At the r²SCAN level, TlY2LiO (space group P4/mmm, #123) shows an E_form of -1.6 eV per atom.
At the r²SCAN level, Ti8ON3 (space group C2/m, #12) shows an E_form of -1.6 eV per atom.
According to r2SCAN+U, UCr2O6 (space group P-31m, #162) has an E_form of -2.8 eV per atom.
According to r2SCAN+U, Mn9Cu6O20 (space group Cm, #8) has an E_form of -1.6 eV per atom.
At the r²SCAN level, ZrCuRbS3 (space group Cmcm, #63) (NM calculation) shows an E_form of -1.5 eV per atom.
At the r2SCAN+rVV10 level, InNiY (space group P-62m, #189) shows an E_form of -0.6 eV per atom.
According to r²SCAN, CuRhV6 (space group Pm-3, #200) has an E_form of -0.2 eV per atom.
At the r²SCAN level, MoZnSr2O6 (space group P21/c, #14) shows an E_form of -2.6 eV per atom.
According to r²SCAN, tetragonal strontium tungstate has an E_form of -2.9 eV per atom. When it is measured, the formation enthalpy is -393 kcal/mol (298 K).
At the r2SCAN+rVV10 level, GaInMgTe4 (space group I-4, #82) shows an E_form of -0.6 eV per atom.
According to HSEsol, AgSmO2 (space group R-3m, #166) has an E_form of -2.3 eV per atom.
At the r²SCAN level, W5V4Mg (space group P4/mmm, #123) shows an E_form of 0.2 eV per atom.
At the r²SCAN level, TiCu3Se4 (space group P-43m, #215) shows an E_form of -0.6 eV per atom.
According to r²SCAN, OsNbB (space group Pbam, #55) has an E_form of -0.6 eV per atom.
According to r2SCAN+rVV10, TlNb12As4Te12 (space group Cm) has an E_form of -0.6 eV per atom.
According to r2SCAN+D4, P8Te3 (space group R-3m, #166) has an E_form of 0.2 eV per atom.
At the r²SCAN level, Rb2Ag2Zn (space group Immm) shows an E_form of 0.1 eV per atom.
At the r²SCAN level, Sr2GaTaO6 (space group P4/mcc) shows an E_form of -3.0 eV per atom.
At the r²SCAN level, NdCd6 (space group P4/mmm) shows an E_form of -0.2 eV per atom.
According to r²SCAN, TaPbS2 (space group P-6m2, #187) has an E_form of -0.9 eV per atom.
According to r²SCAN, Ti2HfC3 (space group P-3m1, #164) has an E_form of -1.0 eV per atom.
According to r²SCAN, chromium monosilicide (space group P213, #198) has an E_form of -0.2 eV per atom. Experiment gives CrSi (P213) a formation enthalpy of -15 kcal/mol (298 K).
According to r²SCAN, GaPt2Mg2 (space group C2/c, #15) has an E_form of -0.8 eV per atom.
At the r²SCAN level, Rh2Y (space group Fd-3m, #227) shows an E_form of -0.8 eV per atom. As measured, it has a formation enthalpy of -0.6778 eV/atom (powder, direct synthesis calorimetry at 1473 K).